{"compound": "(1 0 0) SnRh2Y surface", "space_group": "I4/mmm", "system": "11.1-Å-thick slab", "method": "PBEsol", "N(E) within ~0.2 eV of EF [states/eV per atom]": 0.416}
{"compound": "Sc6SbSe5", "space_group": "C2/m", "method": "HSE06", "N(E) within ~0.4 eV of EF [states/eV per atom]": 0.454}
{"compound": "AlMnCr", "space_group": "I4mm", "method": "MACE-MPA-0 (machine-learned potential)", "remark": "without LO-TO splitting", "ω_max(Γ) [cm^-1]": 320}
{"compound": "(11-20) GaCu2NiSc4 surface", "space_group": "R-3m", "system": "9.1-Å-thick slab", "method": "r2SCAN+rVV10", "N(E) within ~0.2 eV of EF [states/eV per atom]": 0.676}
{"compound": "Mo3Ta2", "space_group": "R-3m", "system": "neutral Mo vacancy (V_Mo) (next to 4 Mo and 4 Ta), supercell size: 35 atoms", "method": "r2SCAN", "N(E) within ~0.4 eV of EF [states/eV per atom]": 0.591}
{"compound": "Zn4CdMgO6", "space_group": "P3", "system": "neutral Zn vacancy (V_Zn) (site 2 of 2), supercell size: 36 atoms", "method": "TM", "computed width of the largest electronic gap close to EF [eV]": 0.903, "computed energy gap between occupied and unoccupied states [eV]": 0.000}
{"compound": "Sn2PtS4Se2", "system": "neutral Sn vacancy (next to 3 S and 3 Se) in a sheet, 27-atom cell", "method": "rev-vdW-DF2", "remark": "doubtful", "E_vac − E_CBM [eV]": 5.40}
{"compound": "Rh5Nb", "space_group": "Cmmm", "method": "HSE06", "computed band gap [eV]": 0.00}
{"compound": "Ca2RuZn6", "space_group": "P-3m1", "system": "(0001) surface, 5.8 Å film", "method": "HSE06", "computed band gap [eV]": 0.00}
{"compound": "Sr4AlIn3", "space_group": "Pm", "method": "r2SCAN", "average volume per atom [A^3/atom]": 36.2}
{"compound": "(1 1 0) AgAu4 surface", "space_group": "C2/m", "system": "10.3-Å-thick slab", "method": "EAM (force field)", "remark": "doubtful", "surface formation energy [J/m2]": 1.22}
{"compound": "CaCoGa4", "space_group": "P21/m", "system": "Ir substituting for Co, 1 in 4", "method": "r2SCAN", "substitution energy E_sub [eV]": -1.06}
{"compound": "ZrCu3NaSe2S2", "space_group": "Cmm2", "method": "SevenNet-l3i5 (machine-learned potential)", "average volume per atom [A^3/atom]": 22.2}
{"compound": "A-type Y2O3", "space_group": "P-3m1", "system": "P substituting for O (6-fold site), 1 in 27", "method": "PBEsol", "computed width of the largest electronic gap close to EF [eV]": 2.481, "computed energy gap between occupied and unoccupied states [eV]": 0.024, "lab value": "undoped Y2O3 (bixbyite, Ia-3): band gap = 5.5 eV"}
{"compound": "Sn2Pb2Te3S", "space_group": "P4/mmm", "method": "PBEsol", "computed band gap [eV]": 0.00}
{"compound": "defect chalcopyrite Al2HgS4", "system": "Cd atom occupying an Al lattice site (Cd_Al) (site 1 of 2), 1 out of 10", "method": "r2SCAN+D3(BJ)-ATM", "net magnetic moment of the simulation cell (spin only) [Bohr magnetons]": 0.997, "largest on-site spin moment [Bohr magnetons]": 0.099}
{"compound": "Sn4Au2Ni", "space_group": "C2/m", "method": "HSE06", "computed band gap [eV]": 0.00}
{"compound": "(11-20) In3CuAg4 surface", "space_group": "P3m1", "system": "4.6-Å-thick slab", "method": "SevenNet-0 (machine-learned potential)", "surface formation energy [J/m2]": 0.51}
{"compound": "Ti6RhCu", "space_group": "I4/mmm", "method": "PBEsol", "average volume per atom [A^3/atom]": 15.3}
{"compound": "Hf4NbMoC6", "space_group": "Amm2", "method": "r2SCAN", "N(E) within ~0.4 eV of EF [states/eV per atom]": 0.411}
{"compound": "FeCaSbO5", "space_group": "C2/c", "system": "neutral Ca vacancy (V_Ca), supercell size: 32 atoms, reference: pure elements", "method": "r2SCAN+rVV10", "remark": "doubtful: it includes the strain energy of another functional's geometry", "E_form [eV]": 9.41}
{"compound": "Mn2YGeSi", "system": "thin (100)-oriented layer, ca. 8 Å thick, outermost manganese exchanged for chromium", "method": "AM05", "N(E) within ~0.2 eV of EF [states/eV per atom]": 0.635, "spin polarization P close to the Fermi level [%]": -25.24, "largest on-site spin moment [Bohr magnetons]": 3.036}
{"compound": "PdAuIn2", "space_group": "P4/mmm", "system": "Pt substituting for Pd, 1 in 8", "method": "LDA", "N(E) within ~0.4 eV of EF [states/eV per atom]": 0.282}
{"compound": "Mg2Ir3Zn3", "space_group": "Amm2", "system": "(010) surface, 17.8 Å film", "method": "PBEsol", "WF [eV]": 4.64}
{"compound": "K2AcBiSe4", "space_group": "P2/m", "method": "r2SCAN", "cell length a [Å]": 7.659, "unit-cell parameter b [Å]": 4.442, "c-axis lattice parameter [Å]": 8.096}
{"compound": "Pd3Rh", "space_group": "I4/mmm", "method": "OFR2", "net spin moment [Bohr magnetons per atom]": 0.37}
{"compound": "Pb2Cd2PAs3", "space_group": "C2", "method": "BEEF-vdW", "bulk modulus [GPa]": 40}
{"compound": "(1 0 0) Al4GaN2P3 surface", "space_group": "I-4m2", "system": "3.6-Å-thick slab", "method": "MACE-MPA-0+D3(BJ) (machine-learned potential)", "surface formation energy [J/m2]": 1.08}
{"compound": "(1 1 0) MoNb2Zr surface", "space_group": "P4/mmm", "system": "9.1-Å-thick slab", "method": "LDA", "remark": "doubtful: it includes the strain energy of another functional's geometry", "surface formation energy [J/m2]": 2.32}
{"compound": "alpha-Gd2S3", "method": "PBEsol", "cell length a [Å]": 7.243, "unit-cell parameter b [Å]": 3.897, "c-axis lattice parameter [Å]": 15.06, "lab value": "a = 7.342, b = 3.932, c = 15.284 Å (293 K, diffraction, on the paper's own axes)"}
{"compound": "Ag3PSe4", "space_group": "Pmn21", "system": "Bi substituting for Se (site 1 of 3), 1 in 16", "method": "HSE06", "remark": "doubtful: this method may have relaxed the cell to another structure than the given one", "substitution energy E_sub [eV]": 1.53}
{"compound": "Sc2Au3In", "space_group": "P-3m1", "system": "neutral Au vacancy (next to 6 Au, 3 In and 5 Sc), 36-atom cell, from the pure elements", "method": "MACE-MPA-0 (machine-learned potential)", "E_form [eV]": 1.39}